{"compound": "Mg19Zn8N18", "space_group": "#157", "method": "DFT (r2SCAN)", "enthalpy of formation [eV per atom]": -0.67}
{"compound": "Nb5SiSb2", "space_group": "#63", "method": "r2SCAN+rVV10", "enthalpy of formation [eV per atom]": -0.34}
{"compound": "AlSb7O19", "space_group": "#5", "system": "spin-restricted", "method": "DFT (r2SCAN)", "enthalpy of formation [eV per atom]": -1.61}
{"compound": "K2RuO2", "space_group": "#139", "method": "HSE06+D3", "enthalpy of formation [eV per atom]": -0.96}
{"compound": "Rb2SnSiTe4", "space_group": "#14", "method": "r2SCAN+rVV10", "enthalpy of formation [eV per atom]": -0.67}
{"compound": "Fe3Rh3Pt2", "space_group": "#123", "method": "DFT (r2SCAN)", "enthalpy of formation [eV per atom]": -0.19}
{"compound": "Y2O2S", "space_group": "#71", "method": "DFT (r2SCAN)", "enthalpy of formation [eV per atom]": -3.44}
{"compound": "In5AsSe6", "space_group": "#5", "method": "r2SCAN+rVV10", "enthalpy of formation [eV per atom]": -0.61}
{"compound": "Lu2ZrS5", "space_group": "C2/m", "method": "r2SCAN+rVV10", "enthalpy of formation [eV per atom]": -2.10}
{"compound": "Hg2Ta3Se6", "space_group": "#160", "method": "r2SCAN+rVV10", "enthalpy of formation [eV per atom]": -0.76}
{"compound": "AgAl2Si2As5", "space_group": "#5", "method": "DFT (r2SCAN)", "enthalpy of formation [eV per atom]": -0.26}
{"compound": "HfTa2Nb5", "space_group": "#123", "system": "spin-restricted", "method": "DFT (r2SCAN)", "enthalpy of formation [eV per atom]": 0.04}
{"compound": "BaPbMg3F10", "space_group": "C2/m", "method": "DFT (r2SCAN)", "enthalpy of formation [eV per atom]": -3.65}
{"compound": "FeCo2Be", "space_group": "#123", "method": "DFT (r2SCAN)", "enthalpy of formation [eV per atom]": -0.15}
{"compound": "Pt5Si3", "space_group": "#12", "method": "DFT (r2SCAN)", "enthalpy of formation [eV per atom]": -0.66}
{"compound": "V2Au3N", "space_group": "#164", "method": "DFT (PBEsol)", "enthalpy of formation [eV per atom]": -0.55}
{"compound": "Mg2HgTe3", "space_group": "#156", "method": "r2SCAN+rVV10", "enthalpy of formation [eV per atom]": -0.73}
{"compound": "InMo3Se6", "space_group": "#38", "method": "DFT (r2SCAN)", "enthalpy of formation [eV per atom]": -0.59}
{"compound": "Ca3Al2TiSn2O12", "space_group": "#142", "method": "DFT (r2SCAN)", "enthalpy of formation [eV per atom]": -2.95}
{"compound": "rock-salt MgS", "method": "DFT (r2SCAN)", "enthalpy of formation [eV per atom]": -1.68, "experiment": "formation enthalpy = -345.7 kJ/mol, or -1.791 eV/atom (niningerite, 298.15 K)"}
{"compound": "NaRuO2", "space_group": "Fd-3m", "method": "SCAN", "enthalpy of formation [eV per atom]": -1.35}
{"compound": "CuTiO3", "space_group": "#44", "method": "r2SCAN+U", "enthalpy of formation [eV per atom]": -2.22}
{"compound": "Ag6Cd3Sb4Se9S3", "space_group": "P1", "method": "DFT (r2SCAN)", "enthalpy of formation [eV per atom]": -0.35}
{"compound": "RaLa4Si3O13", "space_group": "P63", "method": "DFT (r2SCAN)", "enthalpy of formation [eV per atom]": -3.51}
{"compound": "NaTiO(PO4)", "space_group": "#62", "method": "DFT (r2SCAN)", "enthalpy of formation [eV per atom]": -2.79}
{"compound": "Ge3Ir2Te3", "space_group": "#148", "method": "DFT (r2SCAN)", "enthalpy of formation [eV per atom]": -0.40}
{"compound": "Ba4Cu2Sc2O9", "space_group": "#69", "method": "r2SCAN+U", "enthalpy of formation [eV per atom]": -2.76}
{"compound": "Mo3Re2C4", "space_group": "#160", "method": "DFT (r2SCAN)", "enthalpy of formation [eV per atom]": -0.08}
{"compound": "In2WN4", "space_group": "#91", "method": "r2SCAN+rVV10", "enthalpy of formation [eV per atom]": -0.15}
{"compound": "Ti2N", "space_group": "#60", "method": "DFT (PBEsol)", "enthalpy of formation [eV per atom]": -1.41, "experiment": "Ti2N (P42/mnm): formation enthalpy = -397.4 kJ/mol, or -1.373 eV/atom (handbook value quoted as experimental)"}
{"compound": "Ba2La2Nd2Mg3HfTa2O18", "space_group": "#14", "method": "DFT (r2SCAN)", "enthalpy of formation [eV per atom]": -3.44}
{"compound": "MnScGaS4", "space_group": "Pnma", "method": "DFT (r2SCAN)", "enthalpy of formation [eV per atom]": -1.39}